First-principles data

Nb2IrAl5 [C2/m] by HSE03 -> volume 16 Å³/atom
Y2PrMg5 [I4/mmm] by PET-OMat-S (machine-learned potential) -> volume 27 Å³/atom
ZnFe4Ta [F-43m] by SOGGA11 -> volume 13 Å³/atom
strontium pyrotantalate [Cmc21] by DFT-r2SCAN -> volume 14 Å³/atom [measured: volume = 13.84 Å³/atom (diffraction)]
CsCl-type strontium telluride [Pm-3m], external pressure of 1 GPa by TPSS -> volume 33 Å³/atom
TiFeIr6 [P-6m2] by OFR2 (remark: not the ground state) -> volume 14 Å³/atom
AgY2Mg [P4/mmm] by DFT-r2SCAN -> volume 26 Å³/atom
W3TiCN3 [P3m1] by MACE-MPA-0 (machine-learned potential) -> volume 10 Å³/atom
Ca2ZrO4 [I4/mmm] by DFT-PBEsol -> volume 14 Å³/atom
SnZr3Si [Cmmm] by DFT-PBEsol -> volume 20 Å³/atom
Ag2BaSiSe2Te2 [Fmm2], [001] axis strained uniaxially by +1% by PET-OMAD-S (machine-learned potential) -> volume 28 Å³/atom
In2AsP [Imma] by GFN1-xTB (tight binding) -> volume 20 Å³/atom
Zn2AgMgTe4 [Ama2] by SOGGA -> volume 29 Å³/atom
chlorotrifluoromethane [Cmc21], external pressure of 6 GPa by rVV10 -> volume 12 Å³/atom
Mn2VGe [P4/mmm], (100)-plane biaxial strain: +2.4% by DFT-PBEsol -> volume 12 Å³/atom
ordered W0.75Mo0.25Si2 [Cmmm], (010)-plane biaxial strain: +3.6% by PET-MAD-S 1.6 (machine-learned potential) -> volume 14 Å³/atom
ZnPt2Fe [P4/mmm], (001)-plane biaxial strain: -1.2% by DFT-PBEsol -> volume 14 Å³/atom
Hg2Sn2Se3Te [R3m] by DFT-PBEsol -> volume 31 Å³/atom
SrCa2MoN4 [Pmn21], at 8 GPa by DFT-r2SCAN -> volume 14 Å³/atom
ZrTiPd2Si2 [P-4m2] by DFT-HSE06 -> volume 17 Å³/atom
CuCoAgIr [P3m1] by SevenNet-l3i5 (machine-learned potential) -> volume 14 Å³/atom
InY3N2 [P63/mmc], external pressure of 12 GPa by DFT-PBEsol -> volume 17 Å³/atom
Li3MgTl4 [P-4m2] by DFT-r2SCAN -> volume 23 Å³/atom
Ta2RhAuCo2Cd2 [P-4m2], +2% biaxial strain in the (110) plane by PET-OMat-S (machine-learned potential) -> volume 16 Å³/atom
GaInB2N4 [P3m1] by DFT-r2SCAN -> volume 10 Å³/atom
Al3B3P4As2 [P3m1] by PET-OMAD-S (machine-learned potential) -> volume 16 Å³/atom
MgHg3Se4 [Pc], -1% uniaxial strain along [001] by BEEF-vdW -> volume 31 Å³/atom
MoNb2O8 [Cmm2], external pressure of 7.5 GPa by MS-PBEl -> volume 14 Å³/atom
MnZrTe4 [P-3m1] by r2SCAN+rVV10 -> volume 29 Å³/atom
terbium oxysulfide [I4/mmm] by DFT-r2SCAN -> volume 17 Å³/atom
Ga2TeSe4 [I4/m], [001] axis strained uniaxially by -1% by CAM-B3LYP -> volume 29 Å³/atom
Ag4Pd3Mn [Immm], FM by DFT-r2SCAN -> volume 16 Å³/atom